Computed values

PBEsol+SOC gives GdCoC2 (Cc) a net magnetic moment of 1.74 μB per atom.
MS-PBEl gives Cs2NpI6 (Fm-3m) a formation energy of -1.26 eV per atom.
CAM-B3LYP predicts that PbSnTeSe (Pmm2) (-1.5% strain applied along the [100] axis) (remark: doubtful) has a theoretical smallest direct gap of 2.790 eV.
DFT (PBEsol) predicts that Na9NTe3 (Pm-3m) has a mean electron effective mass of 0.15 electron masses.
DFT (r2SCAN) gives VCu (Pm-3m) a volume of 12.6 Å³ per atom.
r2SCAN+D3(BJ) gives Hf3PtSe8 (P-3m1) (-4.5% (0001) biaxial strain) (remark: doubtful: the gap is so narrow that the bands may be crossed or inverted) a theoretical band gap of 0.07 eV.
PET-OMAD-S (machine-learned potential) gives TlCuSnTe3 (P21/m) (remark: without LO-TO splitting) a highest zone-center phonon frequency of 187 cm⁻¹.
PET-OMat-S (machine-learned potential) gives Sn3CdS4 (Pm-3m) (on the lattice of Sn3ZnS4) a longitudinal speed of sound in a polycrystal of 4.351 km/s, a transverse speed of sound in a polycrystal of 2.209 km/s and an elastic Debye temperature of 258.6 K.
DD-r2SCANH predicts that Mg2MoO5 (Cmcm) has a theoretical smallest direct gap of 4.104 eV.
DFT (PBEsol) predicts that NpAu2Ge2 (I4/mmm) (remark: not the ground state) has a lattice constant a of 4.252 Å, a lattice constant c of 10.68 Å, a density of 13.35 g/cm³, a mean distance to the nearest neighbour of 2.639 Å, a shortest distance from Au to its first shell of neighbours of 2.587 Å and a longest distance from Au to its first shell of neighbours of 2.587 Å.
hybrid DFT (HSE06) gives V2MoO8 (Cmm2) (+1% (010) biaxial strain) a theoretical band gap of 2.10 eV.
r2SCAN+D3(BJ) predicts that Ta2Sn3Te10 (P-3m1) has a lattice constant a of 3.961 Å, a lattice constant c of 33.66 Å, a density of 7.242 g/cm³, a mean distance to the nearest neighbour of 2.884 Å, a shortest distance from Te to its first shell of neighbours of 2.841 Å and a longest distance from Te to its first shell of neighbours of 2.915 Å.
PET-OMat-S (machine-learned potential) predicts that La3Cu3Sb4 (I-43d) (+1.5% biaxial strain in the (110) plane, other dimensions held) has an energy relative to the unstrained cell of 5.371 meV/atom and a mean in-plane stress, positive in tension of 2.278 GPa.
DFT (r2SCAN) gives 6H-zinc sulphide (P63mc) a theoretical smallest direct gap of 2.744 eV. Experimentally, ZnS (P63mc) has a band gap of 3.84 eV (6H).
hybrid DFT (HSE06) gives ScHfNi4Si2 (Amm2) a volume of 13.4 Å³ per atom.
DFT (LDA) predicts that KSbF4 (C2) (remark: doubtful: it includes the strain energy of another functional's geometry) has a formation energy of -2.71 eV per atom.
BEEF-vdW gives Pd8Se7S (P1) (remark: doubtful: the average over energy may be far from the value at the Fermi level itself, and can even change the other way) a density of states within about 0.4 eV of the Fermi level of 0.404 states/eV per atom.
HLE17 gives La2PbI2 (R-3m) an onset of strong absorption (10 per μm) of 0.768 eV, a reflectance at 589 nm of 15.19 %, a refractive index at 589 nm of 2.024, an extinction coefficient at 589 nm of 0.634, a refractive index at 193 nm of 1.597 and an extinction coefficient at 193 nm of 1.394.
HSE12s predicts that Ta5In3 (Cmmm) has a density of states within about 0.2 eV of the Fermi level of 0.440 states/eV per atom.
hybrid DFT (HSE06) predicts that Ni3Ag (I4/mmm) (remark: doubtful: it includes the strain energy of another functional's geometry) has a formation energy of 0.24 eV per atom.
DFT (r2SCAN) gives Y4P3 (R-3m) (under an applied pressure of 4 GPa) a density of states within about 0.2 eV of the Fermi level of 0.328 states/eV per atom.
PET-MAD-S 1.6 (machine-learned potential) gives NbCo2NiSi5 (P3m1) (+1% strain applied along the [1-100] axis) an energy relative to the unstrained cell of 0.991 meV/atom and a uniaxial stress, positive in tension of 2.307 GPa.
DFT (LDA) gives calcium hydride (Fm-3m) (input structure: Pa-3) a volume of 12.4 Å³ per atom. When CaH2 (Pnma) is measured, the volume is 11.98 Å³/atom (diffraction).
Stillinger-Weber (force field) predicts that ZnHg4Se2Te3 (I-4m2) (-0.5% (001) biaxial strain) has an energy relative to the unstrained cell of 0.275 meV/atom and a mean in-plane stress, positive in tension of -0.289 GPa.
hybrid DFT (HSE06) gives ScV2 (P6/mmm) a volume of 16.2 Å³ per atom.
DFT (LDA) gives trinickel phosphide (P6322) a formation energy of -0.20 eV per atom. Experiment gives Ni3P (I-4) a formation enthalpy of -50.2 kcal/mol (298 K).
hybrid DFT (HSE06) predicts that GdBi2O4Cl (P4/mmm) (-3% biaxial strain in the (001) plane) has a lowest optical phonon at the zone centre (negative if imaginary) of 61.53 cm⁻¹.
r2SCAN+SOC gives Sn2Si4C5Ge (Pmm2) (under an applied pressure of 5 GPa) a density of states within about 0.4 eV of the Fermi level of 0.065 states/eV per atom.
r2SCAN+D3(BJ) predicts that SO3 (P21/c) has a shortest distance from S to its first shell of neighbours of 1.401 Å and a longest distance from S to its first shell of neighbours of 1.401 Å.
DFT (r2SCAN) gives Au2ZnSiS3Se (Cm) a formation energy of -0.38 eV per atom.
MACE-MPA-0+D3(BJ) (machine-learned potential) predicts that AgIn4AlSe8 (P-42m) has a volume of 27.6 Å³ per atom.
DFT (r2SCAN) predicts that Sc4Ni3In (R-3m) has a density of states within about 0.2 eV of the Fermi level of 0.602 states/eV per atom, a shear modulus (Hill average) of 40.18 GPa, a Young's modulus (Hill average) of 106.6 GPa, an elastic constant C11 of 156.2 GPa, an elastic constant C12 of 85.72 GPa and an elastic constant C13 of 66.90 GPa.